Calculated properties

At the DFT-PBE level, orthorhombic CsGaOTe in Pmm2 shows a density of states within about 0.2 eV of the Fermi level of 0.187 states/eV per atom and a mean Fermi velocity of 9.077 10⁵ m/s.
At the PET-OMat-S (machine-learned potential) level, tetragonal CoRuAl<sub>2</sub> in P4/mmm shows an elastic constant C44 of 120.9 GPa.
At the DFT-PBE level, trigonal magnesium silicon nitride in P3m1 shows an elastic constant C33 of 309.2 GPa, an elastic constant C44 of 59.06 GPa, a Poisson's ratio (Hill average) of 0.268, a longitudinal speed of sound in a polycrystal of 9.248 km/s, a transverse speed of sound in a polycrystal of 5.210 km/s and an elastic Debye temperature of 773.8 K. As measured, MgSiN2 (Pna21) has a Poisson's ratio of 0.237 (ceramic), a longitudinal speed of sound of 10.33 km/s (polycrystal), a transverse speed of sound of 5.99 km/s (polycrystal) and a Debye temperature of 900 K (polycrystal, from elastic constants).
At the DFT-PBEsol level, monoclinic SnSi<sub>2</sub>O<sub>6</sub> in C2 shows a volume of 14 Å³ per atom.